Calculated properties

Ba5Sb3H in P63/mcm by DFT (PBE) -> magnetic moment 0.00 μ_B/atom
C15 TaV2 in Fd-3m by DFT (PBE) -> G-modulus 34.4 GPa, modulus of elasticity 97 GPa [measured: shear modulus 47.8 GPa (10 K, resonant ultrasound spectroscopy); TaV2 (alloy, Im-3m): Young's modulus 143.8 GPa (295 K, resonant ultrasound spectroscopy)]
GdPd2Si in Pnma, no. 62 by DFT (PBE) -> E_f -0.95 eV per atom
Li7Sn in R-3m, no. 166 by DFT (PBE) -> mean atomic volume 18.8 A^3/atom
Hg2GeO4 in Fddd by DFT (PBE) -> calculated minimum direct energy gap 1.30 eV
Rb2TlGaF6 in Fm-3m by DFT (r2SCAN) -> mass per unit volume 5.07 g/cm^3, cohesive energy (E_coh) 3.97 eV per atom
Rb2MnOsH6 in P-3m1 by r²SCAN with spin-orbit coupling, self-consistent -> magnetic anisotropy constant K (r²SCAN, self-consistent) -2.70 MJ/m³, MCA energy per magnetic atom calculated self-consistently with r²SCAN -2.672 meV
MnPO4·H2O in C2/c, no. 15 by PBEsol+DMFT at 600 K, paramagnetic -> largest instantaneous local magnetic moment along one axis from DMFT 4.00 Bohr magnetons, largest dynamically screened local magnetic moment along a single axis in the paramagnetic phase (DMFT) 3.9 Bohr magnetons, paramagnetic DFT+DMFT gap 2.7 eV
LiAlP2S6 in P312, element: Li by r²SCAN+rVV10, harmonic -> min. optical phonon freq. at Γ (DFT-r2SCAN, neg. if imag.) 105 1/cm, maximum Γ-point phonon frequency ω_max (r²SCAN, no non-analytic term correction) 578 1/cm, ω_min at cell-doubling q-points (r2SCAN, negative if imaginary) 43 1/cm, largest imaginary phonon frequency (r2SCAN, given as negative, 0 if none) 0 1/cm, highest lattice vibrational frequency from the r2SCAN meta-GGA 614 1/cm, first moment of the normalized r2SCAN phonon density of states 282 1/cm
KTiCl3 in P63/mmc, no. 194 by r²SCAN+rVV10 -> mass per unit volume 2.61 g/cm^3, decomposition energy (negative if stable) 1 meV atom⁻¹, cohesive energy (E_coh) 4.00 eV per atom
HfSiTe4 in Cmc21, no. 36 by r²SCAN+rVV10 -> calculated band gap Eg of an isolated single layer 1.03 eV
NaPd2O3 in R-3m by HSE06+D3 -> E_f -0.75 eV per atom
Ba3Fe2RhO9 in P63mc, no. 186 by r²SCANh -> largest site-resolved magnetic moment 3.81 Bohr magnetons, saturation magnetisation μ_0M_s 0.00 T, energy of the lowest non-ferromagnetic order relative to the ferromagnetic state -3 meV per magnetic atom
monoclinic perovskite BiMnO3 in C2/c, no. 15 by DFT (r2SCAN) -> E_f -1.68 eV per atom
CrGe2O6 in Amm2, no. 38 by r²SCAN+U -> E_f -1.95 eV per atom
LiCuVF7 in P-1, no. 2 by r²SCAN+U -> calculated E_gap 1.10 eV